Crystal, Space group, Case, Functional, Remark, Result, experimental value
CaGeB2O6, R-3, -, DFT (r2SCAN), -, frequency of the most intense IR-active phonon from 770 to 1250 cm⁻¹ 1247 cm⁻¹; band strength A of the most intense infrared absorption within 770–1250 cm⁻¹ 5188 km/mol per formula unit; total IR intensity per unit volume between 770 and 1250 cm⁻¹ 52.06 km/mol per Å³, -
Be2SiO4, R-3, -, DFT (r2SCAN), -, frequency of the most intense IR-active phonon from 770 to 1250 cm⁻¹ 900 cm⁻¹; strongest IR line intensity at 770–1250 cm⁻¹ normalized to the sum over the entire spectrum 15 %; band strength A of the most intense infrared absorption within 770–1250 cm⁻¹ 887 km/mol per formula unit; total IR intensity per unit volume between 770 and 1250 cm⁻¹ 35.40 km/mol per Å³, -
Al6B19O30N5, R3m, -, DFT (r2SCAN), -, frequency of the most intense IR-active phonon from 770 to 1250 cm⁻¹ 926 cm⁻¹; strongest IR line intensity at 770–1250 cm⁻¹ normalized to the sum over the entire spectrum 14 %; band strength A of the most intense infrared absorption within 770–1250 cm⁻¹ 8210 km/mol per formula unit; total IR intensity per unit volume between 770 and 1250 cm⁻¹ 105.98 km/mol per Å³, -
willemite-II Si3N4, I-43d, window: 770 1250, DFT (PBEsol), -, frequency of the most intense IR-active phonon from 770 to 1250 cm⁻¹ 825 cm⁻¹; band strength A of the most intense infrared absorption within 770–1250 cm⁻¹ 8423 km/mol per formula unit; total IR intensity per unit volume between 770 and 1250 cm⁻¹ 127.14 km/mol per Å³; strongest IR line intensity at 770–1250 cm⁻¹ normalized to the sum over the entire spectrum 89 %; ω_max(Γ) without LO-TO splitting 920 cm⁻¹, Si3N4 (P63/m): highest zone-centre phonon 1047 cm⁻¹ (Raman)
Li2SiO3, Cmc21, -, DFT (r2SCAN), -, frequency of the most intense IR-active phonon from 770 to 1250 cm⁻¹ 1036 cm⁻¹; strongest IR line intensity at 770–1250 cm⁻¹ normalized to the sum over the entire spectrum 18 %; band strength A of the most intense infrared absorption within 770–1250 cm⁻¹ 610 km/mol per formula unit; total IR intensity per unit volume between 770 and 1250 cm⁻¹ 26.91 km/mol per Å³, -
Li2Si3B2O10, C2, -, DFT (r2SCAN), with a line 85% as strong at 921 cm⁻¹, frequency of the most intense IR-active phonon from 770 to 1250 cm⁻¹ 973 cm⁻¹, -
Te2SO7, Pmn2_1, -, r²SCAN+rVV10, with a line 90% as strong at 1176 cm⁻¹, frequency of the most intense IR-active phonon from 770 to 1250 cm⁻¹ 1044 cm⁻¹, -